Computed values

| Crystal | Space group | Case | Method | Remark | Result | experiment |
|---|---|---|---|---|---|---|
| AgCuAl4 | P4/mmm | - | PBEsol | - | theoretical band gap E$_{g}$ 0.00 eV | - |
| monoclinic Li$_{4}$Fe$_{2}$OF$_{8}$ | Cc, No. 9 | - | PBE+U | - | heat of formation -2.81 eV per atom | - |
| Gd4Mn2P5 | P-3m1 | - | PBE+U | - | lattice constant a 3.958 Å; unit-cell parameter c 16.66 Å | - |
| trigonal titanium dioxide | P3$_{2}$21, No. 154 | -0.8% biaxial strain in the (0001) plane | PBE0 | - | theoretical band gap E$_{g}$ 5.65 eV | unstrained TiO2 (phase not stated): band gap 3.05 eV (above 800 K) |
| cubic Ag$_{3}$YBr$_{6}$ | Fm$\bar{3}$m, No. 225 | on the lattice of Na3YBr6 | HSE06@PBE | - | theoretical band gap E$_{g}$ 1.71 eV | - |
| rhombohedral ordered Ge$_{0.5}$Si$_{5.5}$C | R3m, No. 160 | -1.2% biaxial strain in the (0001) plane | TPSS | - | density of states N(E) averaged over approximately E$_{F}$ ± 0.4 eV 0.121 states/eV per atom | - |
| orthorhombic barium titanate | - | -0.5% biaxial strain in the (001) plane | PBE | - | lattice constant a 3.962 Å; unit-cell parameter b 5.778 Å; unit-cell parameter c 5.874 Å; volumetric mass density 5.758 g/cm^3; nearest-neighbor distance averaged over all atoms 2.068 Å; shortest O–neighbor distance in the first coordination shell 1.850 Å | BaTiO3 (Amm2): a = 3.99, b = 5.669, c = 5.682 Å (diffraction, on the paper's own axes); unstrained BaTiO3 (P4mm): density 6 g/cm³ (300 K) |
| orthorhombic SrCaAsI | Pmm2, No. 25 | - | optB88-vdW | - | harmonic average of the effective mass of holes over crystal directions 0.860 m0 | - |
| orthorhombic FeCo$_{2}$O$_{4}$ | Imma, No. 74 | - | PBE+U | - | lattice constant a 5.861 Å; unit-cell parameter b 5.920 Å; unit-cell parameter c 8.322 Å | - |
| Ni2Ag3Cu2Ga | Pmmm | at 12 GPa | LDA | - | DOS at E$_{F}$ 0.277 states/eV per atom | - |
| trigonal Ti$_{2}$VCN$_{2}$ | P$\bar{3}$m1, No. 164 | - | PBE | doubtful | heat of formation -1.22 eV per atom | - |
| gallium telluride | - | 2D sheet, +2% biaxial strain in its plane | PET-MAD-S 1.6 (machine-learned potential) | - | energy relative to the unstrained structure 6.495 meV/atom; average in-plane stress (tensile positive) 1.377 N/m | - |
| tetragonal ordered Hf$_{0.5}$Ti$_{0.5}$O$_{2}$ | I4$_{1}$/amd, No. 141 | - | PBE+D3(BJ)-ATM | - | mean clamped-ion dielectric constant 4.977; polarization-averaged long-wavelength refractive index 2.231; refractive index difference n$_{e}$ − n$_{o}$ 0.190 | Hf0.5Ti0.5O2 (orthorhombic, Pbcn): refractive index 2.2 (film, at 550 nm, annealed, XPS Hf:Ti 0.38:0.62) |
| hexagonal TiMoN$_{2}$ | P$\bar{6}$, No. 174 | - | PBEsol | - | lattice constant a 5.060 Å; unit-cell parameter c 5.530 Å; volumetric mass density 6.982 g/cm^3; nearest-neighbor distance averaged over all atoms 2.007 Å; shortest N–neighbor distance in the first coordination shell 1.966 Å; largest N–ligand distance in the first coordination shell 2.093 Å | - |
| trigonal TaReS$_{3}$Se | P3m1, No. 156 | - | rSCAN | - | density of states N(E) averaged over approximately E$_{F}$ ± 0.2 eV 0.676 states/eV per atom | - |
| trigonal ordered Zr$_{0.5}$Ti$_{0.5}$N | P3m1, No. 156 | +0.5% biaxial strain in the (0001) plane | LDA | - | lattice constant a 3.102 Å; unit-cell parameter c 15.03 Å; volumetric mass density 6.649 g/cm^3; nearest-neighbor distance averaged over all atoms 2.168 Å; shortest Zr–neighbor distance in the first coordination shell 2.234 Å; largest Zr–ligand distance in the first coordination shell 2.243 Å | - |
| trigonal ordered MoS$_{1.5}$Se$_{0.5}$ | P3m1, No. 156 | +1.5% biaxial strain in the (0001) plane | GFN1-xTB (tight binding) | doubtful: it relaxed to a cell whose proportions differ from the given one's by over 8% | m$_{e}$* 0.79 m0 | - |
| In8PAs7 | R3 | -0.75% uniaxial strain along [1-100] | PBE | - | atomic volume 26.6 Å³/atom | - |
| SnCSi2O8 | C2 | -2.25% biaxial strain in the (001) plane | PBE | - | m$_{e}$* 0.66 m0 | - |
| orthorhombic WGa$_{4}$ | Immm, No. 71 | - | MACE-MPA-0 (machine-learned potential) | doubtful: it relaxed to a cell whose proportions differ from the given one's by over 8%; without LO-TO splitting | highest phonon wavenumber at q = 0 (without LO–TO splitting) 275 cm⁻¹ | - |
| B2AlSb3 | P3m1 | - | PBEsol | doubtful | density of states N(E) averaged over approximately E$_{F}$ ± 0.4 eV 0.119 states/eV per atom | - |
| IrAgCdSn | P21 | -0.8% biaxial strain in the (100) plane | PBE | - | theoretical band gap E$_{g}$ 0.00 eV | - |
| WMo3Te8 | Imm2 | at 6 GPa | optB88-vdW | - | harmonic average of the effective mass of holes over crystal directions 1.181 m0 | - |
| tetragonal PbCdSe$_{2}$ | I4/mcm, No. 140 | - | PBE | - | lowest Γ-point phonon frequency excluding acoustic modes (imaginary reported as negative) -43.30 cm⁻¹ | - |
| tetragonal ordered NaTa$_{0.5}$Nb$_{0.5}$O$_{3}$ | P4/mmm, No. 123 | -1.5% biaxial strain in the (001) plane | PBEsol | - | theoretical band gap E$_{g}$ 1.71 eV | - |
| rock-salt YBi | Fm-3m | - | PBEsol | - | single-crystal elastic constant C44 19.62 GPa; Hill-averaged Poisson ratio 0.270; polycrystalline longitudinal sound velocity 3.557 km/s; transverse elastic wave velocity in the polycrystal 1.998 km/s; Debye temperature derived from elastic moduli 212.2 K | - |
| tetragonal ordered Ge$_{0.5}$Si$_{2.5}$N$_{4}$ | I$\bar{4}$, No. 82 | +1.5% uniaxial strain along [110], other dimensions held | GFN1-xTB (tight binding) | - | energy relative to the unstrained structure 2.574 meV/atom; uniaxial normal stress (compression negative) 5.152 GPa | - |
| NaBrF | I4/mmm | - | PBE | - | m$_{e}$* 0.69 m0 | - |
| monoclinic Ta$_{4}$Co$_{6}$RhCu | Cm, No. 8 | at 4.5 GPa | PBE | - | theoretical band gap E$_{g}$ 0.00 eV | - |
| h-BN | P63/mmc | -4.5% biaxial strain in the (0001) plane, other dimensions held | LDA | - | theoretical minimum vertical band gap 3.825 eV | BN (hexagonal (h-BN), P63/mmc): smallest direct gap 6.4 eV (film, 300 K, photocurrent spectroscopy) |
| tetragonal barium iron niobate | I4/mmm, No. 139 | - | r2SCAN | - | volumetric mass density 6.458 g/cm^3; nearest-neighbor distance averaged over all atoms 2.180 Å | - |
| tetragonal LiFeHfO$_{4}$ | I$\bar{4}$m2, No. 119 | - | SevenNet-0 (machine-learned potential) | - | modulus of rigidity (Hill average) 55.78 GPa; Hill Young's modulus E$_{H}$ 146.7 GPa; highest Γ-point phonon frequency of the simulation cell 760.4 cm⁻¹; Hill-averaged Poisson ratio 0.315; polycrystalline longitudinal sound velocity 5.780 km/s; transverse elastic wave velocity in the polycrystal 3.002 km/s | - |